{"compound": "W₄TaSi₉P", "space_group": "#107", "method": "DFT (r2SCAN)", "bulk modulus [GPa]": 222}
{"compound": "Li4WO5", "space_group": "I4", "method": "r²SCAN+U", "bulk modulus [GPa]": 76}
{"compound": "V₅Na₃O₁₂", "space_group": "#230", "method": "r²SCAN+U", "bulk modulus [GPa]": 92}
{"compound": "Hf₄CN₃", "space_group": "#166", "method": "DFT (PBEsol)", "bulk modulus [GPa]": 273}
{"compound": "CdDy₂Te₄", "space_group": "#227", "method": "r²SCAN+rVV10", "bulk modulus [GPa]": 47}
{"compound": "In₇YN₈", "space_group": "#156", "method": "r²SCAN+rVV10", "bulk modulus [GPa]": 139}
{"compound": "Cd₂HgSeS₂", "space_group": "#44", "method": "r²SCAN+rVV10", "bulk modulus [GPa]": 60}
{"compound": "trirutile iron tellurate", "method": "r²SCAN+U", "bulk modulus [GPa]": 203}
{"compound": "chromium tantalate", "space_group": "#113", "method": "r²SCAN+U", "bulk modulus [GPa]": 235, "experiment": "CrTaO4 (alloy, P42/mnm): bulk modulus = 181 GPa"}
{"compound": "Zn₂HgSb₃", "space_group": "#14", "method": "DFT (r2SCAN)", "bulk modulus [GPa]": 45}
{"compound": "ZrTiN2", "space_group": "I41/amd", "method": "DFT (r2SCAN)", "bulk modulus [GPa]": 272}
{"compound": "In₄S₅", "space_group": "#166", "method": "DFT (r2SCAN)", "bulk modulus [GPa]": 35}
{"compound": "Ni₂K₃SbO₆", "space_group": "#193", "method": "r²SCAN+U", "bulk modulus [GPa]": 111}
{"compound": "NbMoC2", "space_group": "P63/mmc", "method": "DFT (r2SCAN)", "bulk modulus [GPa]": 331}
{"compound": "Mn₂GeAs₃", "space_group": "#44", "method": "DFT (r2SCAN)", "bulk modulus [GPa]": 59}
{"compound": "PdNi₈", "space_group": "#139", "method": "DFT (r2SCAN)", "bulk modulus [GPa]": 214}
{"compound": "BeScB", "space_group": "#194", "method": "DFT (r2SCAN)", "bulk modulus [GPa]": 134}
{"compound": "FeAsP", "space_group": "#31", "method": "DFT (r2SCAN)", "bulk modulus [GPa]": 167}
{"compound": "PHF4", "space_group": "P21/c", "method": "r²SCAN+rVV10", "bulk modulus [GPa]": 13}
{"compound": "HgTl₂S₄", "space_group": "#121", "method": "r²SCAN+rVV10", "bulk modulus [GPa]": 34}
{"compound": "Pt₃CaO₆", "space_group": "#65", "method": "DFT (r2SCAN)", "bulk modulus [GPa]": 207}
{"compound": "LuCoTe", "space_group": "F-43m", "method": "DFT (r2SCAN)", "bulk modulus [GPa]": 113}
{"compound": "TlSb₂O₆", "space_group": "#162", "method": "DFT (LDA)", "bulk modulus [GPa]": 107}
{"compound": "RuZn6", "space_group": "Fm-3m", "system": "no spin", "method": "DFT (r2SCAN)", "bulk modulus [GPa]": 120}
{"compound": "Bi4SiTe7", "space_group": "P-3m1", "method": "r²SCAN+rVV10", "bulk modulus [GPa]": 32}
{"compound": "Pd₄CuO₅", "space_group": "#40", "method": "r²SCAN+U", "bulk modulus [GPa]": 178}
{"compound": "MoO₂F", "space_group": "#152", "method": "r²SCAN+rVV10", "bulk modulus [GPa]": 174}
{"compound": "Ca₂VO₆", "space_group": "#14", "method": "r²SCAN+U", "bulk modulus [GPa]": 73}
{"compound": "BiY₃CaSe₃", "space_group": "#221", "method": "r²SCAN+rVV10", "bulk modulus [GPa]": 69}
{"compound": "La2Ge2Te", "space_group": "R-3m", "method": "DFT (PBEsol)", "bulk modulus [GPa]": 65}
{"compound": "BaC₆Te", "space_group": "#161", "method": "DFT (r2SCAN)", "bulk modulus [GPa]": 32}
{"compound": "BiLa₃O₄", "space_group": "#123", "method": "DFT (r2SCAN)", "bulk modulus [GPa]": 45}